DD-r²SCANH with spin-orbit coupling predicts that MoCu3AsSe3 (space group R3m) has a calculated electronic band gap of 1.3 eV.
DFT (PBEsol) predicts that an AlAu4Pd5(100) slab (space group Cmmm) has an E_vac − EF of 5.2 eV.
r2SCAN meta-GGA predicts that Mn5CrN2 (space group Cmmm) has a largest site-resolved magnetic moment of 4.01 μB, a spontaneous magnetization of 0.86 T and an absolute value of the spin polarization at EF of 3 %.
r2SCAN meta-GGA gives Sc3Mo2Tl2B8 (space group P-6m2) a V/N of 12 A^3/atom.
r²SCAN+rVV10 gives AlPO4 (space group P-1) (no spin) a D_calc of 2.44 g/cm3 and an E_coh of 5.96 eV atom⁻¹. Measurements on AlPO4 (berlinite, P3121) find a density of 2.62 g/cm³ (298 K).
HSEsol gives Al3ScCaO7 (space group P-1) a calculated electronic band gap of 6.2 eV.
r2SCAN meta-GGA predicts that Ga3MnO6 (space group P-1) has a bulk modulus B0 of 163 GPa.
r2SCAN meta-GGA gives Lu3Ba4HO7I2 (space group P21) a magnetization M of 0.0 μ_B/atom.
r2SCAN meta-GGA predicts that a Re3VSc2(10-17) slab (space group R-3m) has a surface energy per unit area of 2.6 J/m².
r2SCAN meta-GGA predicts that Sr23O26 (space group P4/mmm) (remark: the magnetic order is undecided) has a largest site-resolved magnetic moment of 0.27 μB, a spontaneous magnetization of 0.03 T, an absolute value of the spin polarization at EF of 100 % and a ferromagnetic stabilization energy relative to the lowest competing magnetic order of 0.0 meV per magnetic atom.
HSE06 hybrid DFT gives LuTlF6 (space group R-3) a calculated direct band gap of 6.29 eV.
r²SCAN+rVV10 predicts that Ga3InTe4 (space group Pm) has a bulk modulus B0 of 23 GPa.
r²SCAN+rVV10 gives SrIn2P2 (space group P63/mmc) a V/N of 26 A^3/atom. In experiments on it, the volume is 25.86 Å³/atom (90 K, diffraction).
r2SCAN meta-GGA predicts that ZnS (space group R3m) has a shear modulus of 36 GPa and an elastic modulus of 93 GPa. In the lab, ZnS (phase not stated) shows a Young's modulus of 75 GPa (single crystal). In the lab, ZnS (β, F-43m) shows a shear modulus of 31.8 GPa (polycrystal).
DD-RSH-CAM with spin-orbit coupling predicts that ZnCdSi2P4 (space group I-4) has a calculated electronic band gap of 2.2 eV.
r²SCAN+rVV10 predicts that Zn3Mg2CuLi4Rb5TeS9 (space group Imm2) has a V/N of 22 A^3/atom.